Computed values

DD-r²SCANH predicts that S incorporated on the Te sublattice (site 2 of 3) in Cd4SeTe3 (Pc) (site fraction 1/12) has a calculated largest energy gap near the Fermi level of 1.664 eV and a calculated E_gap (HOMO-LUMO) of 1.664 eV.
HSE06 gives Al3In4As6Sb (Cm) a calculated largest energy gap near the Fermi level of 0.837 eV and a calculated E_gap (HOMO-LUMO) of 0.837 eV.
DSH predicts that neutral Rb on the Ag site in AgKRbP (P21/m) (32-atom supercell) has a calculated largest energy gap near the Fermi level of 1.806 eV and a calculated E_gap (HOMO-LUMO) of 1.806 eV.
Measurements on undoped CuInS2 (I-42d) find a band gap of 1.53 eV (bulk). r²SCAN+rVV10 gives As substituting for In in CuAu-ordered CuInS2 (P-4m2) (1 in 8) a calculated largest energy gap near the Fermi level of 0.766 eV and a calculated E_gap (HOMO-LUMO) of 0.766 eV.
r²SCAN predicts that N incorporated on the O sublattice (site 2 of 2) in VY3O6 (R-3) (site fraction 1/24) has a calculated largest energy gap near the Fermi level of 1.987 eV and a calculated E_gap (HOMO-LUMO) of 0.853 eV.
In the lab, undoped CaSnO3 (R-3) shows a band gap of 4.4 eV (powder, optical absorption). TM gives Ag substituting for Sn in CaSnO3 (R-3) (1 in 6) a calculated largest energy gap near the Fermi level of 1.515 eV and a calculated E_gap (HOMO-LUMO) of 0.541 eV.
OFR2 predicts that Al3Ga2InP6 (P3m1) has a calculated largest energy gap near the Fermi level of 1.281 eV and a calculated E_gap (HOMO-LUMO) of 1.281 eV.
GGA-PBEsol gives a neutral N vacancy defect (site 1 of 6) in Al7GaN8 (Amm2) (48-atom supercell) a calculated largest energy gap near the Fermi level of 1.937 eV and a calculated E_gap (HOMO-LUMO) of 0.317 eV.
DD-RSH-CAM gives Cd incorporated on the Hg sublattice in HgPo (P3121) (8.33% Cd doping) a calculated largest energy gap near the Fermi level of 0.510 eV and a calculated E_gap (HOMO-LUMO) of 0.510 eV.
HSE06+D3(BJ) gives a neutral S interstitial in TiSn3S6Se2 (P-3m1) (36-atom cell) a calculated largest energy gap near the Fermi level of 0.792 eV and a calculated E_gap (HOMO-LUMO) of 0.792 eV.
Hartree-Fock gives Ga2Ca2O5 (Ima2) a calculated largest energy gap near the Fermi level of 12.59 eV and a calculated E_gap (HOMO-LUMO) of 12.59 eV.
HISS gives BiTi5Mg3O15 (P1) (intermediate pair configuration) a calculated largest energy gap near the Fermi level of 2.725 eV and a calculated E_gap (HOMO-LUMO) of 2.725 eV.
AM05 predicts that LuRa2SbO6 (Fm-3m) has a calculated largest energy gap near the Fermi level of 3.190 eV and a calculated E_gap (HOMO-LUMO) of 3.190 eV.
rMS-RPBEl gives neutral Mg on the Zn site (site 1 of 3) in Zn3MgS2Te2 (Pm) (32-atom supercell) a calculated largest energy gap near the Fermi level of 1.152 eV and a calculated E_gap (HOMO-LUMO) of 1.152 eV.
DD-r²SCANH predicts that Ag3NO3Se (R3c) has a calculated largest energy gap near the Fermi level of 2.361 eV and a calculated E_gap (HOMO-LUMO) of 2.361 eV.
HSE06 predicts that Sr3PbTe4 (P4/mmm) has a calculated largest energy gap near the Fermi level of 1.857 eV and a calculated E_gap (HOMO-LUMO) of 1.857 eV.
Experiment gives undoped CdS (wurtzite, P63mc) a band gap of 2.45 eV (direct). HSE06 gives P incorporated on the S sublattice (site 3 of 3) in CdS (R3m) (site fraction 1/12) (remark: doubtful: a hybrid seldom loses a moment, so this one has probably kept a false state from its start) a calculated largest energy gap near the Fermi level of 1.725 eV, a calculated E_gap (HOMO-LUMO) of 0.000 eV, a net spin magnetization integrated over the cell of 0.000 Bohr magnetons and a maximum atom-resolved spin moment of 0.000 Bohr magnetons.
When undoped ScCuO2 (3-layer polytype, R-3m) is measured, the optical gap is 3.88 eV (powder, UV-vis absorption spectra). HISS predicts that Ga substituting for Sc in delafossite ScCuO2 (R-3m) (1 in 7) (remark: doubtful: the k-points may have missed a band edge, or a crossing of bands) has a calculated largest energy gap near the Fermi level of 4.335 eV and a calculated E_gap (HOMO-LUMO) of 4.335 eV.
DD-r²SCANH gives Rh incorporated on the Te sublattice in InSiTe3 (P-31m) (site fraction 1/18) a calculated largest energy gap near the Fermi level of 0.547 eV, a calculated E_gap (HOMO-LUMO) of 0.547 eV, a net spin magnetization integrated over the cell of 1 Bohr magnetons and a maximum atom-resolved spin moment of 0.596 Bohr magnetons.
Measurements on Sb2SeTe2 (R-3m) find a band gap of 0.34 eV (296 K, optical transmission). HSEsol predicts that tetradymite-type Sb2SeTe2 (R-3m) has a calculated largest energy gap near the Fermi level of 0.365 eV and a calculated E_gap (HOMO-LUMO) of 0.365 eV.
Experiment gives undoped MgGeO3 (Pbca) an optical gap of 5.68 eV (polycrystal, 295 K, diffuse reflectance). GGA-PBEsol predicts that Mo incorporated on the Mg sublattice (site 2 of 2) in clinopyroxene MgGeO3 (C2/c) (12.5% Mo doping) (remark: doubtful: the moment doesn't fit the electron count, so bands are partly filled on this k-mesh) has a calculated largest energy gap near the Fermi level of 1.927 eV and a calculated E_gap (HOMO-LUMO) of 0.000 eV.
r²SCAN gives a neutral Te vacancy defect (site 2 of 3) in Sr2GeTe4 (Ama2) (28-atom supercell) a calculated largest energy gap near the Fermi level of 0.681 eV and a calculated E_gap (HOMO-LUMO) of 0.681 eV.
As measured, undoped HfSrO3 (cubic perovskite, Pm-3m) has a band gap of 6.1 eV. r²SCAN predicts that Na incorporated on the Sr sublattice (4-fold site) in HfSrO3 (Cmcm) (12.5% Na doping) has a calculated largest energy gap near the Fermi level of 4.673 eV and a calculated E_gap (HOMO-LUMO) of 0.000 eV.
r²SCAN+D3(BJ)-ATM+SOC gives S incorporated on the Se sublattice (next to 2 Cd and 2 Zn) in Zn3Cd2Se2Te3 (Cm) (site fraction 1/6) a calculated largest energy gap near the Fermi level of 1.150 eV and a calculated E_gap (HOMO-LUMO) of 1.150 eV.